First-principles data

LiMgPdSn-type SnCoFeTi by r2SCAN (remark: doubtful) => calculated energy gap 0.00 eV
scandium bismuth selenide (ScBiSe3) (space group P21/m) by r2SCAN => calculated energy gap 1.24 eV
InTeS2 (space group R-3m), (11-20) surface, 7.5 Å film by r2SCAN => calculated energy gap 0.00 eV
RbKMg2Bi2 (space group P4mm) by PBEsol0 => calculated energy gap 1.45 eV
Ir-Bi compound IrBi2 (space group C2/m) by MGGAC => calculated energy gap 0.00 eV; vs measured: IrBi2 (monoclinic, P21/c): band gap 0 eV (a metal, no gap)
strontium orthogermanate(110) (space group P21/m), 7.9 Å thick by HSE06 => calculated energy gap 3.87 eV
BaPbAlBiO6 (space group F-43m) by M06-SX => calculated energy gap 2.20 eV
Mo2STe2Se (space group Pm) by r2SCAN-L => calculated energy gap 0.00 eV
Mg2Sc6N (space group Fm-3m), (111) surface, 20.9 Å film by HSE06 => calculated energy gap 0.00 eV
Cs3PtO4 (space group I4/mmm), (100) surface, 16.8 Å film by HSE06 => calculated energy gap 0.00 eV
thallium aluminum gallium selenide (Tl2AlGaSe4) (space group I-42m) by HSE06 => calculated energy gap 1.10 eV
silver(II) fluoride (space group I4/mcm) by HISS+SOC => calculated energy gap 1.28 eV; vs measured: AgF2 (alpha-AgF2, Pbca): band gap 2.2 eV (ceramic, spectroscopic ellipsometry)